DFT results

r²SCAN+SOC run on Ti2V3 (Fmmm) finished: cell volume per atom = 15 Å3/atom
r²SCAN+D3(BJ)+SOC run on HfNb₂Mo₃ (No. 65) finished: cell volume per atom = 17 Å3/atom
CHGNet 0.3.0 (machine-learned potential) run on Sr₂Mn₂OTe₂F₂ (No. 139) finished: cell volume per atom = 22 Å3/atom
r²SCAN run on TaMoRu₄Pt₂ (No. 139) finished: cell volume per atom = 15 Å3/atom
r²SCAN+rVV10 run on Ge2STe (R3m), at 2 GPa finished: cell volume per atom = 23 Å3/atom
r²SCAN+D3(BJ) run on FrCsTiCl₆ (No. 216) finished: cell volume per atom = 30 Å3/atom
HSE run on MgCd₂SeTe₂ (No. 156) finished: cell volume per atom = 32 Å3/atom
LDA run on ordered Sr₀.₅Ca₀.₅F₂ (No. 65) finished: cell volume per atom = 17 Å3/atom
GGA-PBEsol run on Ag₂GeO₃ (No. 19) finished: cell volume per atom = 14 Å3/atom
r²SCAN run on SrCuGa3 (I4mm) finished: cell volume per atom = 20 Å3/atom
LDA run on ordered SnS₀.₂Se₀.₆Te₀.₂ (No. 160) finished: cell volume per atom = 26 Å3/atom
r²SCAN run on ordered MgCdSnSe₂.₅S₀.₅ (No. 8) finished: cell volume per atom = 23 Å3/atom
r²SCAN+D3(BJ)-ATM run on CsRbLi2Zn2O4 (C222), +1% uniaxial strain along [001] finished: cell volume per atom = 15 Å3/atom
OFR2 run on MgZrPdAl (No. 216) finished: cell volume per atom = 18 Å3/atom
GGA-PBEsol run on HfAl₅ (No. 65), +1% uniaxial deformation along [001] finished: cell volume per atom = 17 Å3/atom
HSE run on Sb₂Ti₄O₁₁ (No. 12) finished: cell volume per atom = 12 Å3/atom
r²SCAN+rVV10 run on Nb₆V (No. 12) finished: cell volume per atom = 17 Å3/atom
r²SCAN run on SrCaYAgSe4 (P2/m) finished: cell volume per atom = 26 Å3/atom
SevenNet-0 (machine-learned potential) run on Fe3Ni4Ga (P4/mmm) finished: cell volume per atom = 12 Å3/atom
GGA-PBEsol run on Al4SiGe3P4 (Cm), +2% biaxial strain in the (001) plane finished: cell volume per atom = 22 Å3/atom
r²SCAN run on ordered Ge₀.₅SiSn₀.₅PbC₂ (No. 1) finished: cell volume per atom = 16 Å3/atom
rVV10 run on LuHAt₂ (No. 194) finished: cell volume per atom = 28 Å3/atom
MACE-MPA-0 (machine-learned potential) run on WN (No. 186) (remark: doubtful) finished: cell volume per atom = 10 Å3/atom [experiment: WN (P-6m2): volume = 10.23 Å³/atom (diffraction)]
LDA run on Sn₃As₂Se₃S₃ (No. 1) finished: cell volume per atom = 25 Å3/atom
LDA run on LaAuS2 (C2/m) finished: cell volume per atom = 26 Å3/atom
r²SCAN-L run on Ta₃Pt₄ (No. 139) finished: cell volume per atom = 17 Å3/atom
PET-MAD-S 1.6 (machine-learned potential) run on Ga₃Sb₂ (No. 164) finished: cell volume per atom = 25 Å3/atom
LAK run on GaB2P3 (P3m1), at 16 GPa finished: cell volume per atom = 13 Å3/atom
r²SCAN run on Mg₂ZrTaN₄ (No. 10) finished: cell volume per atom = 11 Å3/atom
r²SCAN run on Sr₆Bi₃IBr₂ (No. 12), +1.5% (001) biaxial strain finished: cell volume per atom = 40 Å3/atom
vdW-DF3-opt2 run on Pt₄CuAgGa₂ (No. 65) finished: cell volume per atom = 15 Å3/atom
HSE06+D3(BJ) run on CdHg₂S₃ (No. 1) finished: cell volume per atom = 22 Å3/atom